We ran GFN1-xTB (tight binding) on trigonal WSSe (space group No. 164) (under biaxial strain of +3% in the (0001) plane) and found that its volume is 18.9 Å³/atom. When orthorhombic Ni$_2$Co$_3$Fe$_3$ (space group No. 47) (under 2 GPa pressure) is calculated with PBEsol, the lattice constant a is 3.432 Å, the lattice constant b is 3.485 Å, the lattice constant c is 7.066 Å, the density is 9.070 g/cm³, the mean distance to the nearest neighbour is 2.443 Å and the shortest distance from Fe to its first shell of neighbours is 2.438 Å. When cubic LaTh (space group No. 221) is calculated with r2SCAN (remark: doubtful: the cell is unstable against strain in DFT), the elastic constant C11 is -3.49 GPa, the elastic constant C12 is 60.35 GPa and the elastic constant C44 is 18.66 GPa. We ran LDA on alpha-GaPO$_4$ and found that its density is 3.703 g/cm³, its mean distance to the nearest neighbour is 1.580 Å, its lattice constant a is 4.831 Å, its lattice constant c is 10.96 Å and its mean distance from the Ga site to its 4 nearest neighbours is 1.812 Å. When it is measured, the density is 3.567 g/cm³ (trigonal) and a = 4.87, c = 11.05 Å (trigonal). When TlGaAlP3 (space group Imm2) is calculated with HSE06@PBE, the calculated band gap is 1.37 eV. We ran GFN1-xTB (tight binding) on rhombohedral Ga$_4$PAs$_2$Sb (space group No. 160) ((0001)-plane biaxial strain: +3%, cell clamped out of plane) and found that its energy relative to the unstrained cell is 17.78 meV/atom and its mean in-plane stress, positive in tension is 3.561 GPa. When monoclinic AgMn$_3$V$_4$O$_{12}$ (space group No. 12) is calculated with PBE+U, the net moment is 0.90 μB/atom. We ran RPBE on Sn8SSe7 (space group Cm) and found that its mean electron mass is 0.20 m_e. We ran PBEsol on monoclinic PtMn$_3$Te$_4$ (space group No. 12) (AFM, alternating (010) planes) and found that its volume is 20.6 Å³/atom. We ran PBE on monoclinic Zn$_2$Mg$_3$O$_5$ (space group No. 12) (uniaxial strain ∥ [001]: +3%) and found that its mean electron mass is 0.28 m_e. We ran GLLB-SC on cubic PtK$_2$Br$_6$ and found that its mean electron mass is 0.50 m_e. When orthorhombic SiC (space group No. 44) is calculated with PBE, the density of states within about 0.2 eV of the Fermi level is 0.210 states/eV per atom. When monoclinic SnSi$_3$O$_8$ (space group No. 5) (uniaxial strain ∥ [010]: +3%) is calculated with rigid-ion Morse (force field), the volume is 15.3 Å³/atom. We ran PBEsol on an isolated sheet of SnGeHf$_2$O$_6$ (in-plane ε$_{xx}$ = ε$_{yy}$ = +0.5%) and found that its calculated band gap is 3.10 eV. We ran PBEsol on hexagonal MnK$_6$Se$_4$ (space group No. 186) (spin-restricted) and found that its volume is 31.4 Å³/atom. As measured, MnK6Se4 (P63mc) has a volume of 32.69 Å³/atom (diffraction). When monoclinic HfVSSe$_3$ (space group No. 6) is calculated with r2SCAN+rVV10, the density of states within about 0.2 eV of the Fermi level is 0.330 states/eV per atom, the spin polarisation near the Fermi level is 65.19 % and the largest spin moment on one atom is 1.408 μB.